Within GGA-PBE, Co4 Ge1 Si3 [R3] (under biaxial strain of +0.75% in the (0001) plane) is found to have an energy relative to the unstrained cell of 1.372 meV/atom and a mean in-plane stress, positive in tension of 2.698 GPa.

Within GGA-PBEsol, alumotantite (aluminum orthotantalate) (under biaxial strain of +1% in the (001) plane) is found to have a lattice constant a of 4.519 Å, a lattice constant b of 11.41 Å, a lattice constant c of 4.726 Å, a density of 7.411 g/cm³, a mean distance to the nearest neighbour of 1.893 Å and a shortest distance from Al to its first shell of neighbours of 1.877 Å. As measured, AlTaO4 (Pbcn) has a = 4.473, b = 11.308, c = 4.775 Å (diffraction, on the paper's own axes). As measured, unstrained AlTaO4 (alumotantite, Pbcn) has a density of 7.47 g/cm³.

carbon dioxide [C2221] was studied in MACE-MPA-0 (machine-learned potential), where its energy of formation equals -0.9 eV per atom.

Within MACE-MPA-0 (machine-learned potential), Al1 Ba1 In1 O4 [R3m] (remark: without LO-TO splitting) is found to have a top optical phonon of 722 cm⁻¹.